Calculated properties

K2CaCdBi2 in P-4m2; PET-OMat-S (machine-learned potential); mean atomic volume 37.6 Å^3/atom
V4C2SSe in P-6m2; MACE-MPA-0 (machine-learned potential); mean atomic volume 11.5 Å^3/atom
Li2YO6I in R-3, at 12 GPa; SevenNet-0+D3(BJ) (machine-learned potential); mean atomic volume 10.7 Å^3/atom
CaCl2 (calcium dichloride) in R-3m; r²SCAN+D4; mean atomic volume 27.5 Å^3/atom [experiment: CaCl2 (Pnnm): volume 28.09 Å³/atom (diffraction)]
ZrPdAuZn in F-43m; MACE-MPA-0 (machine-learned potential); mean atomic volume 17.5 Å^3/atom
ordered Mg0.6Zn0.4Se in I-4m2; PBEsol; mean atomic volume 24.6 Å^3/atom
SbRh3 in Pm-3m; BEEF-vdW; mean atomic volume 15.7 Å^3/atom
Ti6TaAlC4 in P-6m2; PBEsol; mean atomic volume 12.5 Å^3/atom
Eu2CuZn in R3m; rVV10; mean atomic volume 28.1 Å^3/atom
MgAg2SnSe3Te in Cm; PBEsol; mean atomic volume 28.1 Å^3/atom
chalcopyrite copper gallium ditelluride in I-42d, ε_[110] = -1.5%, uniaxial; r2SCAN; mean atomic volume 27.1 Å^3/atom
lithium niobate-type magnesium metatitanate, biaxial ε∥ = +2%, (10-10) plane; MACE-MPA-0 (machine-learned potential); mean atomic volume 10.9 Å^3/atom [experiment: unstrained MgTiO3 (R-3): volume 10.25 Å³/atom (diffraction)]
LaAu2Ge2 in I4/mmm; WC; mean atomic volume 20.6 Å^3/atom
Li6S2Se in I4/mmm; optB88-vdW; mean atomic volume 16.2 Å^3/atom
HfTi2Hg3 in P4/mmm; PBEsol; mean atomic volume 18.8 Å^3/atom
Ba2ZnSn in Fm-3m; HSE12+SOC; mean atomic volume 37.0 Å^3/atom
Ba4Cu2AsP in P2/m; HISS; mean atomic volume 39.0 Å^3/atom
BaBeGeO4 in Cm; PBEsol; mean atomic volume 14.3 Å^3/atom
Sc5CuS8 in F-43m; PET-OMAD-S+D3(BJ) (machine-learned potential); mean atomic volume 19.8 Å^3/atom
TaIrRhAl in I-4m2; PET-OMAD-S (machine-learned potential); mean atomic volume 14.7 Å^3/atom
Ba2LaTaO6 in R-3, biaxial ε∥ = +1.2%, (10-10) plane; HSE06; mean atomic volume 16.3 Å^3/atom
ordered KLaS0.5Se1.5 in P3m1; vdW-DF-cx; mean atomic volume 30.9 Å^3/atom
Bi4Sb2S3 in P-3m1; LDA; mean atomic volume 27.1 Å^3/atom
2H-molybdenum(IV) telluride in P63/mmc; r²SCAN+rVV10; mean atomic volume 25.8 Å^3/atom [experiment: volume 24.96 Å³/atom (diffraction)]
Sc3Ru2Ni in P4/mmm; LDA; mean atomic volume 15.2 Å^3/atom
Li2O (lithia) in P42/mnm, biaxial ε∥ = -2.4%, (110) plane; r2SCAN; mean atomic volume 8.9 Å^3/atom [experiment: unstrained Li2O (Fm-3m): volume 8.26 Å³/atom (diffraction)]
ZrMoSe2Te2 in P-6m2; rev-vdW-DF2; mean atomic volume 24.1 Å^3/atom
BaZn2InSn in I-4m2; r²SCAN+SOC; mean atomic volume 25.2 Å^3/atom
In4BiSb2Se in I-42m; r²SCAN+SOC; mean atomic volume 35.9 Å^3/atom
MgHfPtZn in F-43m; optPBE-vdW; mean atomic volume 17.3 Å^3/atom
Ge5Si in P21; r2SCAN; mean atomic volume 20.4 Å^3/atom
NbRh2Pd in P4/mmm; r2SCAN; mean atomic volume 14.7 Å^3/atom